HfTa3C2O2 (P3m1) | DFT-PBE | crystal density: 13.77 g cm⁻³ | mean nearest-neighbour (NN) spacing: 2.261 angstrom | lattice constant a: 2.988 angstrom | c-axis lattice parameter: 12.12 angstrom | mean distance d_avg of the 6 nearest atoms from the O site: 2.350 angstrom
VGa3 (Pm-3n), at 10 GPa | MACE-MPA-0 (machine-learned potential) (remark: not the ground state) | volume: 14 A^3/atom
ordered In0.5Al0.5Sb (P-4m2, tetragonal), (001) plane strained biaxially by -2.25% | DFT-PBEsol | strain energy: 7.919 meV atom⁻¹ | mean in-plane normal stress in the tension-positive convention: -1.695 GPa
Sn (Pm-3m) | AM05 | volume: 28 A^3/atom; vs experiment: Sn (I41/amd): volume 27.05 Å³/atom (diffraction)
SrAl2ZrO6 (I-42m) | DFT-PBEsol | volume: 10 A^3/atom
MnO8Zn6 (Fm-3m, cubic) | DFT (LDA) | magnetic moment: 0.2 μ_B/atom
MoSeTe3W (P3m1, trigonal), (0001) plane strained biaxially by -0.75% | GW (G0W0 from LDA) (remark: doubtful) | calculated minimum direct energy gap: 1.070 eV
PtSb (P63/mmc, hexagonal), initial structure: wurtzite | DFT (LDA) (remark: doubtful: it includes the strain energy of another functional's geometry) | total-energy difference E − E_P63/mmc: 315.1 meV atom⁻¹
anti-K2NiF4-type Ca4OSb2, biaxially strained by -3% in the (001) plane, cell otherwise fixed | DFT-r2SCAN | lowest Γ-point phonon frequency excluding acoustic modes (imaginary reported as negative): 71.10 cm⁻¹
BiO6Sn2Ta (Pmm2, orthorhombic) | DFT (LDA) | volume: 16 A^3/atom
ordered W0.8Mo0.2C (Cm, monoclinic), -3% strain applied along the [010] axis | MACE-MPA-0 (machine-learned potential) | volume: 10 A^3/atom
Au4PbSiP4 (Amm2) | PET-OMat-S (machine-learned potential) | lowest Γ-point phonon frequency excluding acoustic modes (imaginary reported as negative): -50.77 cm⁻¹
B3 BeS | PET-OMAD-S (machine-learned potential) | volume: 14 A^3/atom
Al4P3As (I-42m) | DFT-PBEsol (remark: without LO-TO splitting) | highest Γ-point phonon frequency: 428 cm⁻¹
C2SiTi (P63mc, hexagonal) | PET-MAD-S 1.6+D3(BJ) (machine-learned potential) | elastic stiffness c44: 79.98 GPa
CdCl2 (R-3m), +0.75% biaxial strain in the (0001) plane | r²SCAN+D3(BJ) | out-of-plane strain ε⊥ for the (0001) orientation: -0.753 %
Ag2InGaS4 (I-4), -2.4% uniaxial strain along [001] | PET-OMat-S (machine-learned potential) | strain energy: 1.055 meV atom⁻¹ | uniaxial normal stress (compression negative): -0.604 GPa
FeCoF4 (Cmmm), -2.4% uniaxial strain along [010] | DFT-PBE | lattice parameter b: 6.627 angstrom | crystal density: 4.348 g cm⁻³ | mean nearest-neighbour (NN) spacing: 2.007 angstrom
BaPbSe6V2 (P-6m2, hexagonal), pressure: 6 GPa | DFT-PBE | DOS within ~0.2 eV of EF: 0.726 states/eV per atom | spin polarization near the Fermi level: 62.17 % | largest atomic spin magnetic moment: 0.531 μB
AuLi7O4 (R-3m, rhombohedral) | DFT-PBE | hole effective mass (harmonic mean over directions): 2.215 m_0
Sr2HfMnO6 (P4/mmm), at 5 GPa | DFT-PBEsol (remark: not the ground state) | relative volume variation: -2.650 %
Ni2Zr (Fd-3m, cubic) | DFT (LDA) | DOS within ~0.2 eV of EF: 1.042 states/eV per atom
Al3Y2Zr3 (Amm2, orthorhombic), (010) plane strained biaxially by -2% | DFT-PBE | largest Al–ligand distance in the first coordination shell: 3.352 angstrom | out-of-plane strain ε⊥ for the (010) orientation: 2.639 %
AgAuSe (Cmcm, orthorhombic) | SevenNet-0 (machine-learned potential) | volume: 24 A^3/atom